First-principles data

compound; symmetry; case; functional; remark; result; measured
double perovskite LiLa2RuO6; -; uniaxial strain ε = +2% along [100]; hybrid DFT (HSE06); -; magnetization M 0.3 μ_B/atom; -
SbSeBr; P3m1; -; DFT (r2SCAN); -; calculated energy band gap 1.1 eV; SbSeBr (SbSI type, Pnma): band gap = 1.84 eV
Cr3Mo3Ge2; R32; -; DFT (PBEsol); -; density of electronic states g(E) within roughly 0.2 eV on either side of the Fermi level 0.682 states/eV per atom; -
Pd7Cd; Fm-3m, no. 225; -; rSCAN; doubtful; density of electronic states g(E) within roughly 0.2 eV on either side of the Fermi level 1.508 states/eV per atom; -
In4NAsSb2; P3m1, no. 156; -; DFT (r2SCAN); -; atomic volume 28 Å³ per atom; -
F; I4/m, no. 87; at p = 4 GPa; vdW-DF-cx; -; electron effective mass 2.53 mₑ; -
CaIn2Te4; I422, no. 97; -4.5% (001) biaxial strain; HSEsol; -; calculated energy band gap 1.1 eV; -
ZrTaHf6; Amm2, no. 38; -; DFT (PBEsol); -; θD^el 197.4 K; -
SiI3F; Pnma, no. 62; at p = 4.5 GPa; r2SCAN+D3(BJ); -; atomic volume 29 Å³ per atom; -
Mg4Rh8Al3Si; Pm-3m; -; SevenNet-l3i5 (machine-learned potential); -; atomic volume 14 Å³ per atom; -
LiSb3O4Br2; Amm2; -2% biaxial strain in the (100) plane; DFT (r2SCAN); -; atomic volume 17 Å³ per atom; -
MnAl2Ge; Cmcm; +3% biaxial strain in the (010) plane, other dimensions held; PBEsol+DMFT; -; "long-time d-shell moment in the paramagnet (maximum over sites) 0.755 μB; maximum instantaneous local moment of a d shell 2.048 μB; quasiparticle mass renormalisation 1.943"; -
SnSb4Te7; P-3m1, no. 164; -; PET-MAD-S 1.6 (machine-learned potential); doubtful: it includes the strain energy of another functional's geometry; heat of formation -0.2 eV/atom; formation enthalpy = -202.4 kJ/mol (powder, 298 K, EMF of concentration cells)
C2H9N4O4Bi; Cc, no. 9; -; DFT-LDA; doubtful: it includes the strain energy of another functional's geometry; heat of formation -0.8 eV/atom; -
Ba3Ti2O7; Imm2, no. 44; -2% (010) biaxial strain; PET-MAD-S 1.6+D3(BJ) (machine-learned potential); -; "strain-induced change in total energy 7.934 meV atom⁻¹; mean in-plane stress (negative in compression) -4.976 GPa"; -
Sr2AgAuO4; C2/m, no. 12; -; DFT-LDA; -; calculated energy band gap 1.3 eV; -